When monoclinic Mg$_{3}$Ta$_{2}$N$_{5}$ (C2/m) is calculated with DFT (r2SCAN), the ΔH$_{f}$ is -1.30 eV atom⁻¹.
We ran DFT (r2SCAN) on monoclinic LaSbO (P2$_{1}$/m) and found that its ΔH$_{f}$ is -2.47 eV atom⁻¹.
When tetragonal InPb$_{2}$Bi (I4/mmm) is calculated with DFT (r2SCAN), the ΔH$_{f}$ is 0.04 eV atom⁻¹.
When PbNb2O6 (P-31m) is calculated with DFT (r2SCAN), the ΔH$_{f}$ is -2.59 eV atom⁻¹.
When orthorhombic Tm$_{2}$SnS$_{5}$ (Imm2) is calculated with DFT (r2SCAN), the ΔH$_{f}$ is -1.66 eV atom⁻¹.
We ran DFT (r2SCAN) on orthorhombic La$_{3}$BiO$_{7}$ (Cmcm) and found that its ΔH$_{f}$ is -2.92 eV atom⁻¹.
When tetragonal Mg$_{5}$Ga$_{3}$ (I4/mcm) is calculated with DFT (r2SCAN), the ΔH$_{f}$ is -0.12 eV atom⁻¹.
We ran r2SCAN+U+rVV10 on Be2Ni3O8 (R-3m) and found that its ΔH$_{f}$ is -1.27 eV atom⁻¹.
We ran DFT (r2SCAN) on Cs2NaCu5Se6 (P-4m2) and found that its ΔH$_{f}$ is -0.61 eV atom⁻¹.
When rhombohedral NiPtO$_{3}$ (R3c) is calculated with r2SCAN+U, the ΔH$_{f}$ is -0.91 eV atom⁻¹.
We ran r2SCAN+rVV10 on tetragonal CdSi$_{7}$As$_{2}$ (I$\bar{4}$m2) and found that its ΔH$_{f}$ is -0.03 eV atom⁻¹.
Measurements on CuAl2 (I4/mcm) find a formation enthalpy of -9.75 kcal/mol (298 K). When θ-copper dialuminide (I4/mcm) is calculated with r2SCAN+rVV10, the ΔH$_{f}$ is -0.15 eV atom⁻¹.
We ran DFT (r2SCAN) on K4CdBi2 (R-3m) and found that its ΔH$_{f}$ is -0.49 eV atom⁻¹.
When monoclinic Rb$_{2}$K$_{3}$TlCd$_{2}$Ga$_{2}$Se$_{8}$ (P2$_{1}$) is calculated with DFT (r2SCAN), the ΔH$_{f}$ is -1.09 eV atom⁻¹.
When rhombohedral ordered ScSe$_{0.5}$S$_{0.5}$ (R3m) is calculated with DFT (r2SCAN), the ΔH$_{f}$ is -1.98 eV atom⁻¹.
When rhombohedral Pb$_{3}$W$_{2}$O$_{9}$ (R$\bar{3}$c) is calculated with r2SCANh, the ΔH$_{f}$ is -1.84 eV atom⁻¹.
We ran hybrid DFT (HSE06) on monoclinic Ba$_{2}$SrIr$_{2}$O$_{9}$ (Cm) and found that its ΔH$_{f}$ is -1.65 eV atom⁻¹.
When rhombohedral Hf$_{6}$NbN$_{7}$ (R3m) is calculated with DFT (r2SCAN), the ΔH$_{f}$ is -1.82 eV atom⁻¹.
We ran HSEsol on tetragonal RbTlHg$_{2}$Cl$_{6}$ (P4/mmm) and found that its ΔH$_{f}$ is -1.09 eV atom⁻¹.
We ran DFT (r2SCAN) on trigonal MgGa$_{2}$N$_{2}$ (P3m1) and found that its ΔH$_{f}$ is -0.54 eV atom⁻¹.
When pyrochlore lutetium stannate is calculated with DFT (r2SCAN), the ΔH$_{f}$ is -2.79 eV atom⁻¹.
We ran r2SCAN+rVV10 on orthorhombic Ti$_{2}$N$_{2}$ICl (Pmma) and found that its ΔH$_{f}$ is -1.59 eV atom⁻¹.
When Mg19Zn8N18 (P31m) is calculated with DFT (r2SCAN), the ΔH$_{f}$ is -0.67 eV atom⁻¹.
When monoclinic MoReGe$_{3}$As (Cm) is calculated with DFT (r2SCAN), the ΔH$_{f}$ is -0.05 eV atom⁻¹.
We ran DFT (r2SCAN) on hexagonal La$_{2}$AlI$_{3}$ (P$\bar{6}$m2) and found that its ΔH$_{f}$ is -1.39 eV atom⁻¹.
When cubic Nb$_{12}$AlSnSb$_{2}$ (Fm$\bar{3}$) is calculated with DFT (r2SCAN), the ΔH$_{f}$ is -0.29 eV atom⁻¹.
When monoclinic La$_{2}$(SO$_{4}$)(SeO$_{3}$)$_{2}$ (C2/c) is calculated with DFT (r2SCAN), the ΔH$_{f}$ is -2.17 eV atom⁻¹.
When Mg4IrPd (I422) is calculated with revTPSS, the ΔH$_{f}$ is -0.34 eV atom⁻¹.
We ran r2SCAN+rVV10 on Zr6Al5C9 (P63/mmc) and found that its ΔH$_{f}$ is -0.71 eV atom⁻¹.
We ran DFT (r2SCAN) on tetragonal Na$_{2}$HgSnS$_{4}$ (I$\bar{4}$) and found that its ΔH$_{f}$ is -0.80 eV atom⁻¹.
When CsCdBr3 (P63/mmc) is measured, the formation enthalpy is -1.54 eV/atom (powder, 298.1 K, solution calorimetry). When cubic perovskite cesium cadmium tribromide (Pm$\bar{3}$m) is calculated with r2SCAN+rVV10, the ΔH$_{f}$ is -1.48 eV atom⁻¹.
We ran r2SCAN+rVV10 on Cs2Sb2(O2)F10 (P2/m) and found that its ΔH$_{f}$ is -2.49 eV atom⁻¹.